Computed values

Formula & Space group & Case & lab value & Method & Remark & Result \\
\hline
monoclinic Na$_{2}$CO$_{3}$ & - & - & volume 11.52 Å³/atom (diffraction) & GGA-PBE & - & average volume per atom 12.0 Å3/atom \\
In2AsP & P3m1 & (11-20) surface, 8.4 Å film & - & r²SCAN & - & γ$_{surf}$ 0.55 J m-2 \\
B31 MnP(001) & - & 11.7 Å thick layer & - & SevenNet-l3i5 (machine-learned potential) & - & γ$_{surf}$ 1.67 J m-2 \\
ZnSe & - & slab model of the (110) surface, approximately 8 Å thick, with O on the outermost Se sites & - & LDA & - & computed direct band gap 0.461 eV \\
monoclinic NbTiSiGe & Cm & Mn replacing Ti, substituted fraction x = 1/8 & - & GGA-PBE & - & substitutional energy 1.21 eV \\
Be3ZnSTeSe2 & Cm & - & - & RPBE & - & orientationally averaged effective hole mass (harmonic average) 0.363 m_0; energy relative to the composition-weighted average of Be$_{3}$ZnSSe$_{3}$ and Be$_{3}$ZnSTe$_{3}$ in their R3m forms 19.23 meV atom⁻¹ \\
cubic Fe(001) & Fm$\bar{3}$m & 8.5 Å thick layer & Fe (Im-3m): work function 4.67 eV ((001) face) & GGA-PBE & doubtful & vacuum work function 4.53 eV \\
trigonal Ga$_{3}$In$_{3}$As$_{5}$Sb & P3m1 & neutral Ga vacancy (site 2 of 3), cell size N$_{atoms}$ = 36 & - & LDA & doubtful: the moment doesn't fit the electron count, so bands are partly filled on this k-mesh & total spin magnetic moment of the cell 0.616 μ_B; max. atomic spin moment m$_{s}$ 0.111 μ_B \\
orthorhombic VCrO$_{4}$ & Cmcm & - & - & LDA & - & enthalpy of formation -2.50 eV/atom \\
rhombohedral NbTaLi$_{2}$O$_{6}$(11$\bar{2}$0) & R$\bar{3}$ & 10.4 Å thick layer & - & GGA-PBE & - & slab thickness between the outermost nuclei 10.15 Å; shortest interatomic distance 1.776 Å \\
D019 AlZr$_{3}$(0001) & - & 5.0 Å thick layer & - & GGA-PBEsol & - & electronic density of states near the Fermi level (within about 0.2 eV) 1.938 states/eV per atom \\
tetragonal ordered Al$_{0.5}$In$_{0.5}$N & P4/mmm & - & - & GGA-PBE & doubtful: it includes the strain energy of another functional's geometry & energy relative to the composition-weighted average of AlN and InN in their Fm$\bar{3}$m forms 298.2 meV atom⁻¹ \\
hexagonal ordered W$_{0.25}$Mo$_{0.75}$N & P$\bar{6}$m2 & - & - & GGA-PBEsol & - & C$_{33}$ 812.7 GPa; C$_{44}$ 246.5 GPa; Poisson's ratio from the Hill-averaged bulk and shear moduli 0.244; isotropic aggregate V$_{P}$ 8.004 km/s; isotropic aggregate V$_{S}$ 4.655 km/s; elastic-constant Debye temperature T$_{D}$ 717.2 K \\
Mg2SSe & P4/mmm & (110) surface, 10.6 Å film & - & SevenNet-l3i5 (machine-learned potential) & - & γ$_{surf}$ 0.27 J m-2 \\
cubic Sn$_{3}$CaSe$_{4}$ & Pm$\bar{3}$m & - & - & r²SCAN & - & average volume per atom 27.1 Å3/atom \\
MgSiN2 & R-3m & Au substituting for Mg, 1 in 7 & - & r2SCAN+D4 & doubtful: it includes the strain energy of another functional's geometry & substitutional energy 7.62 eV \\